Calculated properties

The (010) surface of MgPbS2 (Pmmn) (17.1 Å film) was studied in LDA, where its ionization energy equals 4.82 eV.

A two-dimensional structure of BiSbSe$_{3}$ (C2/m, No. 12) (layer number N = 1) was studied in PBE+D3(BJ), where its theoretical smallest direct gap equals 1.083 eV.

Within rVV10, the (001) surface of rock-salt ScC (Fm-3m) (4.6 Å film) is found to have a theoretical band gap of 0.00 eV. In the lab, bulk ScC (Fm-3m) shows a band gap of 0 eV (a metal, no gap).

Within PET-MAD-S 1.6 (machine-learned potential), Ga$_{2}$AlAsSb$_{2}$ (Imm2, No. 44) is found to have a volume of 26.9 Å³/atom.

Sr$_{2}$H$_{3}$I (P$\bar{3}$m1, No. 164) was studied in LDA (remark: doubtful: it includes the strain energy of another functional's geometry), where its formation energy equals -1.08 eV/atom.

Within PBEsol, fluorite-type CoSi$_{2}$ (Fm$\bar{3}$m, No. 225) is found to have a lattice constant a of 5.313 Å, a density of 5.099 g/cm³, a mean distance to the nearest neighbour of 2.300 Å and a shortest distance between two atoms of 2.300 Å. Experimentally, it has a = 5.36 Å (fluorite, 298 K) and a density of 4.9 g/cm³ (cubic, 298 K).

Within PBEsol, AuTlGa (Imma, No. 74) is found to have a density of states within about 0.4 eV of the Fermi level of 0.338 states/eV per atom.

Within revPBE, the (110) surface of NbC (F-43m) (10.3 Å film) (remark: doubtful: it includes the strain energy of another functional's geometry) is found to have a surface energy of 1.81 J/m2. Experiment gives NbC (Fm-3m) a mean surface energy of 2.35 J/m².

Within HSE06, FeOCl-type TiNBr is found to have a theoretical smallest direct gap of 1.538 eV.

Within PBE, a neutral vacant Ca site in CaSc$_{2}$CO$_{2}$ (I4/mmm, No. 139) (30-atom host supercell, chemical potentials taken from the elemental phases) is found to have a formation energy of 2.85 eV.

Within HSE06@PBE, the (11$\bar{2}$0) face of RbKGeF$_{6}$ (P3m1, No. 156) (11.7-Å-thick slab) is found to have a theoretical band gap of 7.60 eV.

A neutral Ti interstitial in HfZr$_{2}$TiO$_{8}$ (P$\bar{4}$2m, No. 111) (24-site supercell) was studied in PBE, where its theoretical widest gap near the Fermi level equals 2.275 eV and its theoretical gap between filled and empty levels equals 0.742 eV.

Within PBEsol, P substituting for C (site 2 of 3) in Zr2W2C3 (R3m) (1 in 12) is found to have a substitution energy of 0.89 eV.

A neutral vacant Si site (site 9 of 9) in ordered Ge$_{0.25}$Si$_{0.75}$ (P3m1, No. 156) (36-atom simulation cell, Si-rich chemical potentials) was studied in PET-OMat-S (machine-learned potential), where its formation energy equals 2.70 eV.

Within PBE, WTaGeSi3 (P4mm) is found to have a density of states within about 0.4 eV of the Fermi level of 0.236 states/eV per atom.

Rh4SbAs (R-3m) was studied in PBE, where its density of states within about 0.4 eV of the Fermi level equals 0.409 states/eV per atom.

The (100) face of Al$_{3}$P$_{2}$As (Pmn2$_{1}$, No. 31) (5.9-Å-thick slab) was studied in PBE, where its ionization energy equals 5.48 eV.

Within rev-vdW-DF2, the (100) surface of IrPt (C2/m) (18.0 Å film) is found to have a work function of 5.87 eV.

The (100) face of rutile VO$_{2}$ (P4$_{2}$/mnm, No. 136) (4.5-Å-thick slab) was studied in r2SCAN (remark: doubtful: it includes the strain energy of another functional's geometry), where its surface energy equals 0.89 J/m2.

MgZn5O6 (P31m) was studied in MACE-MPA-0 (machine-learned potential), where its shear modulus (Hill average) equals 40.59 GPa, its Young's modulus (Hill average) equals 110.2 GPa, its elastic constant C11 equals 189.1 GPa, its elastic constant C12 equals 109.3 GPa, its elastic constant C13 equals 92.89 GPa and its elastic constant C33 equals 194.9 GPa.

Within MACE-MPA-0 (machine-learned potential), TiCo$_{2}$Al$_{2}$ (I4mm, No. 107) is found to have a bulk modulus of 149 GPa.

Within LDA, the (11-20) surface of SiPb (P63mc) (4.4 Å film) is found to have an ionization energy of 4.93 eV.

InGaPSb (Pmm2, No. 25) was studied in PBEsol, where its energy of mixing from Ga2PSb and In2PSb in the P-4m2 structure equals 18.02 meV/atom.

CrAu$_{4}$ (I4/m, No. 87) was studied in LDA, where its density of states within about 0.2 eV of the Fermi level equals 0.567 states/eV per atom, its spin polarisation near the Fermi level equals 36.78 % and its largest spin moment on one atom equals 3.373 μB. Experimentally, CrAu4 (I4/m) has an ordered moment of 3.2 μB (Au4X structure, for Cr, literature magnetic measurement).

Within PBE, a neutral F interstitial defect in cubic WO$_{3}$ (32-site supercell) is found to have a net spin moment of the cell of 0.998 μB and a largest spin moment on one atom of 0.488 μB.

Within BLYP, a neutral vacant O site (5-fold site) in Ba$_{2}$BiTaO$_{6}$ (I4/m, No. 87) (30-atom host supercell, chemical potentials taken from the elemental phases) (remark: doubtful: it includes the strain energy of another functional's geometry) is found to have a formation energy of 4.83 eV.

Within B3PW91, ordered In$_{0.5}$Al$_{0.5}$N (P3m1, No. 156) is found to have a theoretical band gap of 2.45 eV. In the lab, In0.5Al0.5N (alloy, wurtzite, P63mc) shows an optical gap of 2.56 eV (film, sputtered on sapphire, degenerate n-type 10^20-10^21 cm-3, Burstein-Moss shifted).

Bi$_{2}$Sb$_{2}$S$_{3}$TeSe$_{2}$ (Cm, No. 8) was studied in LDA (remark: doubtful: the gap is so narrow that the bands may be inverted), where its hole mass (harmonic mean over directions) equals 0.374 m_e.

Al$_{5}$Ga$_{3}$PAs$_{7}$ (Cm, No. 8) was studied in GFN1-xTB (tight binding), where its longitudinal speed of sound in a polycrystal equals 4.983 km/s, its transverse speed of sound in a polycrystal equals 2.678 km/s and its elastic Debye temperature equals 315.9 K.

Within MEAM (force field), the (010) face of NiFe (Cmmm, No. 65) (5.4-Å-thick slab) is found to have a surface energy of 2.11 J/m2.

Within PBEsol, the (11$\bar{2}$0) face of InGaAsBi (R3m, No. 160) (11.0-Å-thick slab) is found to have a theoretical band gap of 0.32 eV.

Within PBEsol+D3(BJ), the (11$\bar{2}$0) face of MgZn$_{3}$S$_{2}$Se$_{2}$ (P3m1, No. 156) (8.0-Å-thick slab) is found to have an ionization energy of 6.07 eV.